Neutral antisite tin on the silver sublattice (Sn$_{\mathrm{Ag}}$) (site 1 of 3) in Ag$_{3}$Cu$_{3}$Sn$_{2}$ (Pm) (pure-element reservoirs, 32-atom supercell) was studied in PBEsol, where its formation energy E$_{f}$ equals 0.8 eV. Within PBE+D3, SbSI (Pnma) is found to have an average volume per atom of 31 Å^3/atom. In the lab, it shows a volume of 29.49 Å³/atom (diffraction). A 2D form of HfSTe (P3m1) (thickness of 5 layers) was studied in PBE+D3(BJ), where its D(E) averaged from about 0.2 eV below to about 0.2 eV above E$_{F}$ equals 0.221 states/eV per atom. Within PBE, CoAl6 (C2/m) is found to have an average volume per atom of 15 Å^3/atom.